Simulation summary

In experiments on ScVO4 (I41/amd), the volume is 11.72 Å³/atom (diffraction). At the DFT-PBEsol level, scheelite scandium vanadate shows a volume of 10.3 Å³/atom.

At the r²SCAN+D3(BJ) level, a 2D sheet of pyrophyllite dehydroxylate (Al2Si4O11) (layer count 2) shows a theoretical min. direct gap of 5.051 eV.

According to DFT-PBEsol, the Ag_Cu⁰ defect (next to 6 Ag and 5 Cu) in Ag3Cu4 (P1, triclinic) (supercell size: 35 atoms, chemical potential limit: Cu-rich) has an energy of formation of -0.09 eV.

According to WC, a (100) slab of BaCaGe (Pnma, orthorhombic) (12.7 Å thick) has a γ_surf of 1.01 J/m^2.

According to DFT-r2SCAN, Sc5Pd4Au (P4/mmm, tetragonal) has an electronic DOS in a window of about ±0.4 eV centered on the Fermi energy of 0.667 states/eV per atom.

According to DFT-HSE06, a neutral Te vacancy (site 2 of 4) in Zn5SeTe4 (Cm) (30-atom cell) has a theoretical widest gap in the density of states around E_F of 1.976 eV and a theoretical energy gap between occupied and unoccupied states of 1.976 eV.

At the DFT-r2SCAN level, a (100) slab of Zr6AuAg (I4/mmm, tetragonal) (11.2 Å thick) shows a γ_surf of 1.70 J/m^2.

Experiment gives CoAsS (Pca21) a band gap of 0.75 eV (cobaltite, 298 K). At the HSEsol level, cobalt sulfarsenide (CoAsS) (Pca21, orthorhombic) shows a theoretical VBM–CBM gap of 1.74 eV.

According to DFT-HSE06, a neutral Ba vacancy in BaRh2P2 (I4/mmm) (25-atom cell) has an electronic DOS in a window of about ±0.4 eV centered on the Fermi energy of 0.447 states/eV per atom.

At the DFT-PBEsol level, the (110) surface of Ca2Ti2SnO8 (C2/m) (10.5 Å film) shows an IP of 6.17 eV.

At the DFT-HSE06 level, Rh5Al (Cmmm, orthorhombic) shows an electronic DOS in a window of about ±0.2 eV centered on the Fermi energy of 0.735 states/eV per atom.

According to r²SCAN+D4, the (001) surface of InAlTe3 (P21/c) (11.1 Å film) has a γ_surf of 0.42 J/m^2.

In the lab, undoped ZnTa2O6 (Pbcn) shows a band gap of 4.36 eV. According to DFT (LDA), the Ir_Zn defect in trirutile zinc tantalate (1 in every 4 substituted) has a theoretical widest gap in the density of states around E_F of 0.822 eV and a theoretical energy gap between occupied and unoccupied states of 0.000 eV.

According to MACE-MPA-0 (machine-learned potential), a (110) slab of Rb2CdZn2O4 (C2/m, monoclinic) (6.5 Å thick) has a γ_surf of 0.41 J/m^2.

According to r²SCAN+rVV10, a (110) slab of CoNi2Sn4 (C2/m, monoclinic) (3.8 Å thick) (remark: doubtful) has a magnetic moment per atom of 0.30 μB/atom.

At the DFT-PBEsol level, the Sn_Ru defect in RuCuO4 (Pnc2, orthorhombic) (1 in every 4 substituted) (remark: doubtful: a missing or small moment may come from starting with too little spin, or none) shows a substitution energy E_sub of -0.34 eV.

At the r²SCAN+SOC level, a (001) slab of V11Ru (Immm, orthorhombic) (12.5 Å thick) shows a vacuum work function of 4.86 eV.

At the DFT-r2SCAN level, the Co_Ru defect (site 3 of 4) in Ba2Ru7O18 (P-1, triclinic) (1 in every 7 substituted) (remark: doubtful) shows an a-axis length of 6.724 angstrom, a b lattice parameter of 7.074 angstrom, a c-axis length of 7.452 angstrom, an average distance from the impurity site to the 6 nearest atoms of 1.919 angstrom and a relative change in mean atomic volume of -2.204 %.

At the DFT (LDA) level, Pt2CuAl (P4/mmm, tetragonal) shows an electronic DOS in a window of about ±0.4 eV centered on the Fermi energy of 0.215 states/eV per atom.

At the DFT-r2SCAN level, the Sb_As⁰ defect in In4PAs2Sb (P-42m, tetragonal) (supercell size: 32 atoms) shows a theoretical energy gap between occupied and unoccupied states of 0.064 eV.

According to vdW-DF-C09, a (10-11) slab of Au7Ag6 (R-3m, rhombohedral) (13.9 Å thick) has a vacuum work function of 4.61 eV.

At the r²SCAN+rVV10+SOC level, a (001) slab of Hf2Ti2N3 (C2/m, monoclinic) (5.1 Å thick) shows a γ_surf of 2.49 J/m^2.

At the r²SCAN+rVV10 level, the V_Ni⁰ defect in rubidium nickel tribromide (RbNiBr3) (P63/mmc, hexagonal) (30-atom cell, chemical potentials of the pure elements) (remark: not the ground state) shows an energy of formation of 2.86 eV.

According to rVV10, Zr2NbSe6 (C2/m, monoclinic) has an electronic DOS in a window of about ±0.2 eV centered on the Fermi energy of 0.408 states/eV per atom, a Voigt–Reuss–Hill shear modulus of 15.83 GPa, a Hill-averaged Young's modulus of 41.46 GPa and a Poisson's ratio from the Hill-averaged bulk and shear moduli of 0.310.